Crystal & Space group & Case & Method & Remark & Result & experiment \\
\hline
Hg2ZnTe3 & Cc & - & HSE06 hybrid DFT & - & calculated least direct gap 0.58 eV; calculated band gap with spin-orbit coupling 0.28 eV; density 7.11 g/cm³; energy above competing phases 5 meV/atom & - \\
βII-Li2FeSiO4 & - & - & r2SCAN, for one domain at 0 K & - & size of the longitudinal piezoelectric coefficient d along c 12.1 pC/N & - \\
trigonal CaZn2P2 & P-3m1 & - & an optimally tuned hybrid with spin-orbit coupling & - & calculated band gap 1.5 eV & - \\
triclinic La3InTe6 & P-1 & - & r2SCAN+rVV10 & without LO-TO splitting & highest zone-center phonon 182 cm-1 & - \\
trigonal PbAlIO6 & P312 & - & r2SCAN+rVV10 & - & formation energy -1.5 eV/atom & - \\
orthorhombic Al4As2O9 & Pbam & - & r2SCAN meta-GGA & - & volume 11 Å³/atom & - \\
cubic MgZn3S4 & P-43m & - & r2SCAN+rVV10 & - & largest acousto-optic figure of merit for longitudinal sound 0.98 10⁻¹⁵ s³/kg; largest Brillouin figure n⁷p²/ρv 49.3 10⁻⁹ m² s/kg; change of the mean refractive index with pressure 0.83 10⁻³ per GPa; largest stress-optic coefficient 16.9 per TPa & - \\
tetragonal TiOF & P4/mmm & - & rev-vdW-DF2 & - & magnetic moment 0.0 μB/atom & - \\
tetragonal Na2MgSnTe4 & I-42m & - & G₀W₀@r2SCAN & - & calculated band gap by G0W0 to which the spectrum is moved 1.67 eV; calculated band gap by G0W0 1.67 eV & - \\
orthorhombic BaCuV2O7 & Pnma & - & r2SCAN+U with independent particles and r2SCAN+U's gap, at long wavelengths & - & long-wave birefringence by independent particles 0.141; long-wave refractive index by independent particles 2.16 & - \\
zinc-blende CdS & F-43m & - & r2SCAN+rVV10 & - & formation energy -0.8 eV/atom & formation enthalpy = -148 kJ/mol, or -0.765 eV per atom (give or take 0.022, at 298 K, by oxide melt solution calorimetry) \\
monoclinic Y3GeN2 & C2/m & - & r2SCAN+D4 & - & volume 18 Å³/atom & - \\
orthorhombic MgCu2 & Cmcm & - & r2SCAN+rVV10 & - & density 6.21 g/cm³; energy above competing phases 102 meV/atom; cohesive energy 3.37 eV/atom; states at Fermi level 0.26 per eV per atom & MgCu2 (phase not stated): density = 5.8317 g/cm³ (single crystal, 80 K) \\
monoclinic Tl4SiS4 & P2_1/c & - & HSE06 hybrid DFT & - & volume 30 Å³/atom & - \\
orthorhombic RbBaTaS4 & Pnma & - & r2SCAN+rVV10 & - & formation energy -1.7 eV/atom & - \\
tetragonal V8O & P4_2/mnm & temperature: 300, mass of: O, mass: 100.0 & Boltzmann equation in the hybrid HSE06, with O's mass set to 100 & - & mean width of the phonons, as a share of their frequency, at 300 K by the Boltzmann equation in HSE06, with one element's mass changed 0.36 %; share of the lattice thermal conductivity that is tunnelling between modes at 300 K by the Boltzmann equation in HSE06, with one element's mass changed 2.40 %; share of the heat-carrying phonons' scattering that is by four-phonon collisions at 300 K by the Boltzmann equation in HSE06, with one element's mass changed 5.0 %; free path beyond which half of the heat is carried at 300 K by the Boltzmann equation in HSE06, with one element's mass changed 29.8 nm & - \\
orthorhombic YFe2Al10 & Cmcm & (0 1 0) surface plane & r2SCAN meta-GGA & - & surface energy 1.4 J/m2 & - \\
rhombohedral CaBi2Te4 & R-3m & - & r2SCAN meta-GGA & - & electronic permittivity 13.91 & - \\
hexagonal Sc3IrAl3Ge2 & P-62m & (21-30) surface plane & r2SCAN meta-GGA & - & surface energy 1.5 J/m2 & - \\
Fe5Si & P-3m1 & (0001) surface & r2SCAN meta-GGA & - & surface energy 2.5 J/m2 & - \\
Ti3SnC2 MAX phase & - & - & r2SCAN meta-GGA & - & mean ε2 of the transitions between bands from 800 to 2500 nm 29.9; mean absorption of a small sphere in water from 700 to 1350 nm 5.4 μm² per μm³; mean absorption of a small sphere in water from 400 to 700 nm 12.4 μm² per μm³ & - \\
chalcopyrite MgSiAs2 & - & temperature: 300 & Boltzmann equation in PBEsol & - & mean lattice thermal conductivity at 300 K by the Boltzmann equation in PBEsol 11.48 W/(m K); lattice thermal conductivity in its worst direction at 300 K by the Boltzmann equation in PBEsol 10.90 W/(m K); ratio of the best direction's lattice thermal conductivity to the worst's at 300 K by the Boltzmann equation in PBEsol 1.08; mean width of the phonons, as a share of their frequency, at 300 K by the Boltzmann equation in PBEsol 0.71 %; share of the lattice thermal conductivity that is tunnelling between modes at 300 K by the Boltzmann equation in PBEsol 1.12 % & - \\
hexagonal Ba3In & P6_3/m & - & r2SCAN meta-GGA & - & calculated band gap 0.0 eV & - \\
Sc3CoSi2 & Pnma & (102) surface & r2SCAN meta-GGA & - & surface energy 1.5 J/m2 & - \\
rock-salt ScBi & Fm-3m & - & DFT (PBEsol) & - & shear modulus 33 GPa; Young's modulus 85 GPa & - \\
hexagonal TbCdGa & P-62m & - & r2SCAN meta-GGA & - & density 8.57 g/cm³; energy above competing phases -32 meV/atom; states at Fermi level 0.12 per eV per atom & - \\
tetragonal La4GeS3 & I4/mmm & - & r2SCAN meta-GGA & - & phonon-limited resistivity at 300 K along the best direction 23.43 μΩ cm & - \\
monoclinic Th2CI3 & C2/m & - & r2SCAN meta-GGA & the magnetic order is undecided & magnetic moment 0.0 μB/atom & - \\
monoclinic Sc3AsTe3 & P2_1/m & - & Boltzmann equation in r2SCAN & - & share of the lattice thermal conductivity that is tunnelling between modes at 300 K by the Boltzmann equation in r2SCAN 3.08 %; mean width of the phonons, as a share of their frequency, in r2SCAN at 300 K 1.2 % & - \\
rhombohedral Ge2Se3 & R-3m & - & r2SCAN+rVV10 & - & shear modulus 13 GPa; Young's modulus 34 GPa & Ge2Se3 (amorphous): shear modulus = 8.86 GPa (glass, listed for glass transition range) \\
tetragonal MgNiAl3 & P4/mmm & (1 0 5) surface plane, without spin polarization & r2SCAN meta-GGA & - & surface energy 1.1 J/m2 & - \\
Na2Ti6O13 & C2/m & - & DD-r2SCANH & - & excess of the least direct gap over the band gap by DD-r2SCANH 0.00 eV & - \\